First-principles data

ordered CdS0.4Se0.4Te0.2 (R3m) by r2SCAN50 → computed bandgap 3.00 eV
MgHgSe2 (P-4m2), +3.6% biaxial strain in the (001) plane, other dimensions held by HSE06 → computed bandgap 1.31 eV
Sr3InO (Pm-3m) by HSE06 → computed bandgap 0.00 eV
Ga6P2As3Sb (P-4m2), on the lattice of In6P2As3Sb by PBEsol → computed bandgap 0.00 eV
K4Na3AgO4 (I-42m) by HSE06 → computed bandgap 2.84 eV
TlInCl3 (R3) by LDA → computed bandgap 1.75 eV
B1 MgTe, at 1 GPa by MN12-SX → computed bandgap 1.70 eV [expt.: MgTe (phase not stated) at ambient pressure: band gap = 3.49 eV]
Hf3SSe4Te (P3m1), +1% uniaxial strain along [11-20], other dimensions held by HSE06+D3(BJ) → computed bandgap 0.00 eV
Sc2CdO4 (R3m) by HSE06 → computed bandgap 3.73 eV
ordered In0.25Ga0.25Al0.5As0.25P0.25Sb0.5 (P1) by HSE06 → computed bandgap 0.93 eV
YbPdAu4 (F-43m) by HSE06 → computed bandgap 0.00 eV
Sc2Te3 (R-3c) by DD-RSH-CAM+SOC → computed bandgap 0.79 eV
Sb2S2Se (R3m) by HSE06+D3(BJ) → computed bandgap 0.49 eV [expt.: Sb2S2Se (alloy, Pnma): band gap = 1.42 eV (film, optical transmission)]
MnFeAl2 (P4/mmm), -1% biaxial strain in the (100) plane by LDA → computed bandgap 0.00 eV
A15-type V3Ge, +1.2% uniaxial strain along [110] by HISS → computed bandgap 0.00 eV [expt.: unstrained V3Ge (Pm-3n): band gap = 0 eV (a metal, no gap)]
W3Zn2CdIn6 (Fmmm) by HSE06 → computed bandgap 0.00 eV
ScPdSn (P63mc) by optPBE-vdW → computed bandgap 0.00 eV
Y2CoAl3 (Cm) by r2SCAN → computed bandgap 0.00 eV
AuCu4In (P3m1) by PBEsol → computed bandgap 0.00 eV
TeO2 (C2), at 3 GPa by HSE06 → computed bandgap 4.21 eV [expt.: TeO2 (α, P41212) at ambient pressure: optical gap = 3.75 eV]
ordered Ba0.5Sr0.5AgGe3 (Amm2) by HSE06 → computed bandgap 0.00 eV
TiNbV4 (F-43m), on the lattice of TiNbCr4 by SCAN → computed bandgap 0.00 eV
Pb6SSeTe4 (P3m1) by HISS → computed bandgap 1.17 eV
In2AlN3 (Cmc21) by HSEsol → computed bandgap 2.02 eV